DFT results

Measurements on SiO2 (P42/mnm) at ambient pressure find an optical gap of 8.75 eV (single crystal, 290 K, optical absorption threshold). GW (G0W0 from PBEsol) predicts that rutile-type SiO2 (2.5 GPa) has a computed lowest direct bandgap of 8.335 eV. Measurements on unstrained C (Fd-3m) find a smallest direct gap of 7.3 eV (ultraviolet reflectance with Kramers-Kronig analysis). HSE06@PBE gives cubic diamond (C) (biaxially strained by +1% in the (111) plane, cell otherwise fixed) a computed lowest direct bandgap of 6.774 eV. When MoSe1.5Te0.5 (alloy, P63/mmc) is measured, the optical gap is 1.42 eV (1 layer, photoluminescence peak). HSE06 hybrid DFT gives ordered MoSe1.5Te0.5 in P3m1 (biaxial ε∥ = -3%, (0001) plane) a computed lowest direct bandgap of 1.556 eV. DFT-LDA predicts that SnGeBi4Se8 in C2/m has a computed lowest direct bandgap of 0.193 eV. HSE06 hybrid DFT predicts that NaLaTi2O6 in I-42m (biaxial ε∥ = +2.4%, (100) plane) has a computed lowest direct bandgap of 3.282 eV. As measured, GaP0.25As0.75 (alloy, F-43m) has a band gap of 1.72 eV (film, photoluminescence). HSE06@PBE gives ordered GaP0.25As0.75 in Pm a computed lowest direct bandgap of 1.500 eV. optB86b-vdW gives MoSTe in R3m a computed lowest direct bandgap of 1.446 eV. Experimentally, unstrained Mg2SnS4 (orthorhombic, Pnma) has a band gap of 2.05 eV (approximate). HSE06@PBE predicts that Mg2SnS4 in Pnma (+2.4% uniaxial strain along [010]) has a computed lowest direct bandgap of 3.055 eV.